Computed values

Q: What does DFT-LDA give for orthorhombic Zr2AuAg (space group Cmmm) (on the lattice of Zr2AuZn)?
A: The density of states N(E) averaged over approximately E_F ± 0.2 eV is 0.991 states/eV per atom and the mean carrier speed at the Fermi energy is 5.038 10⁵ m/s.

Task: estimate the r2SCAN+SOC result for PtTe2 (space group P-3m1) (-1% uniaxial strain along [11-20]).
Answer: density of states N(E) averaged over approximately E_F ± 0.2 eV 0.384 states/eV per atom, mean carrier speed at the Fermi energy 4.829 10⁵ m/s, E_strain 0.818 meV/atom and tension-positive uniaxial stress -1.028 GPa

Q: What does HSE06 hybrid DFT give for NbFeNiSi2 (space group I-4m2) (on the lattice of ZrFeNiSi2)?
A: The density of states N(E) averaged over approximately E_F ± 0.2 eV is 0.409 states/eV per atom.

Q: What does HISS give for tetragonal SrAgGe3 (space group I4mm)?
A: The density of states N(E) averaged over approximately E_F ± 0.2 eV is 0.199 states/eV per atom.

Q: What does GGA-PBEsol give for rhombohedral CaFeF6 (space group R-3) (remark: doubtful: the average over energy may be far from the value at the Fermi level itself, and can even change the other way)?
A: The density of states N(E) averaged over approximately E_F ± 0.2 eV is 0.632 states/eV per atom.

Q: What does DFT-LDA give for tetragonal Nb4Co (space group I4/m)?
A: The density of states N(E) averaged over approximately E_F ± 0.2 eV is 0.962 states/eV per atom.

Task: estimate the mBEEF result for cubic HfMnRuRh (space group F-43m).
Answer: density of states N(E) averaged over approximately E_F ± 0.2 eV 0.710 states/eV per atom, mean carrier speed at the Fermi energy 3.217 10⁵ m/s, spin polarisation of the electronic states near the Fermi level 66.53 % and highest spin magnetic moment among all atomic sites 3.987 μB

As measured, Co4N (Pm-3m) has an ordered moment of 1.43 μB (film, for Co, 300 K, XMCD).
Task: estimate the GGA-PBEsol result for antiperovskite tetracobalt nitride (-1.5% biaxial strain in the (111) plane).
Answer: density of states N(E) averaged over approximately E_F ± 0.2 eV 1.310 states/eV per atom, spin polarisation of the electronic states near the Fermi level -77.08 %, highest spin magnetic moment among all atomic sites 1.921 μB, E_strain 5.142 meV/atom and average in-plane normal stress (+ tensile, − compressive) -5.719 GPa

Task: estimate the WC result for tetragonal HfAsSb (space group P4/nmm).
Answer: density of states N(E) averaged over approximately E_F ± 0.2 eV 0.319 states/eV per atom

Task: estimate the GGA-PBEsol result for orthorhombic HfV2TaC4 (space group Pmm2) (on the lattice of TiV2TaC4).
Answer: density of states N(E) averaged over approximately E_F ± 0.2 eV 0.394 states/eV per atom

Task: estimate the HSE06 hybrid DFT result for rhombohedral vanadium diboride (space group R-3m) (-0.8% uniaxial strain along [0001]).
Answer: density of states N(E) averaged over approximately E_F ± 0.2 eV 0.129 states/eV per atom, E_strain 0.927 meV/atom and tension-positive uniaxial stress -4.922 GPa

Q: What does r2SCAN-L give for tetragonal PdAg8 (space group I4/mmm)?
A: The density of states N(E) averaged over approximately E_F ± 0.2 eV is 0.257 states/eV per atom.

Q: What does HSE06 hybrid DFT give for MoNi5 (space group Cmmm) (at 8 GPa)?
A: The density of states N(E) averaged over approximately E_F ± 0.2 eV is 0.442 states/eV per atom.

Task: estimate the MS-B86bl result for trigonal TiNb2MoN4 (space group P3m1).
Answer: density of states N(E) averaged over approximately E_F ± 0.2 eV 0.412 states/eV per atom

Q: What does r2SCAN meta-GGA give for YZn5 (space group F-43m)?
A: The density of states N(E) averaged over approximately E_F ± 0.2 eV is 0.369 states/eV per atom.

Q: What does DFT-LDA give for rhombohedral In4AlN2Sb3 (space group R3m) (on the lattice of In4AlN2As3) (remark: doubtful)?
A: The density of states N(E) averaged over approximately E_F ± 0.2 eV is 0.238 states/eV per atom.

Q: What does SCAN give for tetragonal NiCuGa2 (space group I-4m2)?
A: The density of states N(E) averaged over approximately E_F ± 0.2 eV is 0.324 states/eV per atom and the mean carrier speed at the Fermi energy is 7.106 10⁵ m/s.

Q: What does r2SCAN+D3(BJ) give for rhombohedral Hf3S2SeTe3 (space group R3) (-2% biaxial strain in the (0001) plane)?
A: The density of states N(E) averaged over approximately E_F ± 0.2 eV is 0.169 states/eV per atom, the E_strain is 8.069 meV/atom and the average in-plane normal stress (+ tensile, − compressive) is -2.344 GPa.

Task: estimate the MS1 result for orthorhombic Ca2MoCuN2 (space group Pmmm).
Answer: density of states N(E) averaged over approximately E_F ± 0.2 eV 0.451 states/eV per atom, spin polarisation of the electronic states near the Fermi level -53.26 % and highest spin magnetic moment among all atomic sites 1.745 μB

Task: estimate the HSE06 hybrid DFT result for cubic Gd3ScO (space group Pm-3m) (remark: not the ground state).
Answer: density of states N(E) averaged over approximately E_F ± 0.2 eV 0.472 states/eV per atom, spin polarisation of the electronic states near the Fermi level 17.37 %, G_H 41.54 GPa, Hill-averaged Young's modulus 103.5 GPa, C11 102.6 GPa and C12 50.51 GPa

Task: estimate the HSE06 hybrid DFT result for BaCaCuIn (space group R3m).
Answer: density of states N(E) averaged over approximately E_F ± 0.2 eV 0.575 states/eV per atom and mean carrier speed at the Fermi energy 4.055 10⁵ m/s

Q: What does optB86b-vdW give for monoclinic V2Au (space group C2/m) (-0.8% uniaxial strain along [001])?
A: The density of states N(E) averaged over approximately E_F ± 0.2 eV is 1.015 states/eV per atom.

Q: What does HSE06 hybrid DFT give for tetragonal Co3SiAl2 (space group P4/mmm)?
A: The density of states N(E) averaged over approximately E_F ± 0.2 eV is 0.236 states/eV per atom, the spin polarisation of the electronic states near the Fermi level is 18.62 % and the highest spin magnetic moment among all atomic sites is 0.852 μB.

Task: estimate the r2SCAN meta-GGA result for trigonal SnGe3C2 (space group P3m1) (+1.6% biaxial strain in the (0001) plane).
Answer: density of states N(E) averaged over approximately E_F ± 0.2 eV 0.106 states/eV per atom, E_strain 6.106 meV/atom and average in-plane normal stress (+ tensile, − compressive) 3.588 GPa

Task: estimate the HISS result for trigonal Ga3NPSb (space group P3m1) (remark: doubtful).
Answer: density of states N(E) averaged over approximately E_F ± 0.2 eV 0.068 states/eV per atom

Task: estimate the GGA-PBEsol result for Sn4BN3 (space group Pm-3m).
Answer: density of states N(E) averaged over approximately E_F ± 0.2 eV 0.203 states/eV per atom, G_H 87.62 GPa, Hill-averaged Young's modulus 220.1 GPa, C11 246.2 GPa, C12 102.5 GPa and C44 100.1 GPa

Task: estimate the TPSS result for hexagonal V4InGeN2 (space group P-6m2).
Answer: density of states N(E) averaged over approximately E_F ± 0.2 eV 0.819 states/eV per atom

Task: estimate the DFT-LDA result for ZrTi2S2Se4 (space group C2/m).
Answer: density of states N(E) averaged over approximately E_F ± 0.2 eV 0.211 states/eV per atom

Q: What does HISS give for orthorhombic NbTaMo4 (space group Cmmm) (+3% shear strain between [100] and [001])?
A: The density of states N(E) averaged over approximately E_F ± 0.2 eV is 0.327 states/eV per atom, the E_strain is 7.454 meV/atom and the shear stress is 4.989 GPa.

Task: estimate the WC result for tetragonal BaPdSnSi2 (space group I4mm).
Answer: density of states N(E) averaged over approximately E_F ± 0.2 eV 0.369 states/eV per atom

Task: estimate the AM05+SOC result for trigonal V3WGa2C2 (space group P3m1).
Answer: density of states N(E) averaged over approximately E_F ± 0.2 eV 0.566 states/eV per atom

Task: estimate the HISS result for Ru2CuAl3 (space group Cmmm).
Answer: density of states N(E) averaged over approximately E_F ± 0.2 eV 0.173 states/eV per atom, G_H 128.6 GPa, Hill-averaged Young's modulus 317.6 GPa, Poisson's ratio (Voigt–Reuss–Hill average) 0.235, polycrystalline longitudinal elastic wave velocity v_l 7.067 km/s and polycrystalline shear wave velocity 4.162 km/s